DFT results

Crystal & Space group & measured & Functional & Volume [Å³/atom] \\
\hline
Tm$_2$AlSi$_2$ & Immm & volume = 19.32 Å³/atom (diffraction) & PBE & 20 \\
NaGeH$_3$ & R3m & - & r2SCAN & 15 \\